Simulation summary

In2Na2S6Si in No. 9 by PBEsol → a-axis length 11.898 angstrom, b lattice parameter 7.917 angstrom, c lattice constant 12.224 angstrom, angle β between lattice vectors a and c 108.19 degrees
zirconium(III) chloride in No. 193 by PBE → ΔHf -1.81 eV per atom; vs expt.: ZrCl3 (phase not stated): formation enthalpy = -179 kcal/mol (single crystal, 298.15 K)
CdI2-type TiCl2 in P-3m1 by r²SCAN+U+rVV10 (remark: it relaxed far from the starting structure) → a-axis length 3.705 angstrom, c lattice constant 5.792 angstrom; vs expt.: a = 3.561, c = 5.875 Å
beryllium in No. 194 by r2SCAN → G_iso 168 GPa, aggregate Young's modulus 348 GPa, polycrystalline Poisson's ratio ν 0.0370, second-order elastic constant C11 330 GPa, second-order elastic constant C12 27.5 GPa, second-order elastic constant C13 2.9 GPa; vs expt.: shear modulus = 150 GPa (polycrystal), Young's modulus = 300 GPa (hcp, 293 K), Poisson's ratio = 0.05 (293 K), C11 = 292.3 GPa (hcp, single crystal, 298 K), C12 = 26.7 GPa (hcp, single crystal, 298 K), C13 = 14 GPa (single crystal, 298 K, adiabatic)
AlN3Ti4 in No. 194 by r2SCAN → ΔHf -1.65 eV per atom
layered perovskite neodymium dititanate by r²SCAN+D3 → cell volume per atom 12.3 Å³ per atom; vs expt.: volume = 12.25 Å³/atom (diffraction)
barium zinc fluoride in No. 36 by BLYP → second-order elastic constant C33 69.7 GPa, second-order elastic constant C44 14.5 GPa, second-order elastic constant C66 24.2 GPa
Ir3La in No. 166 by vdW-DF2 → ΔHf -0.67 eV per atom
CaSi2B2O8 in Pnma by B3LYP → cell volume per atom 10.8 Å³ per atom; vs expt.: volume = 10.46 Å³/atom (diffraction)
A-type dicerium trioxide by r²SCAN+U → calculated VBM–CBM gap 1.33 eV; vs expt.: band gap = 2.4 eV
pyrochlore LHO by r²SCANh → maximum phonon frequency at Γ with the non-analytical term correction 765 1/cm
CeOs4P12 in Im-3 by BEEF-vdW → a-axis length 8.123 angstrom; vs expt.: a = 8.063 Å (filled skutterudite, LaFe4P12 type)
orthorhombic silicon(IV) selenide by HSE06+D3 → a-axis length 5.712 angstrom, b lattice parameter 9.527 angstrom, c lattice constant 5.791 angstrom; vs expt.: a = 5.76, b = 6.03, c = 9.76 Å (diffraction, on the paper's own axes)
spinel manganous ferrite in No. 227, on the r2SCAN+U structure by r²SCAN+U with independent particles and HSE06's gap, where absorption reaches 1 per μm → calculated optical band gap 2.20 eV; vs expt.: MnFe2O4 (Fd-3m): band gap = 1.5 eV (nanostructure, 6 nm, diffuse reflectance)
CsO6ScSe2 in No. 62 by HSE06 → ΔHf -1.79 eV per atom
stannite copper cobalt tin sulphide by PBE+U → calculated VBM–CBM gap 0.38 eV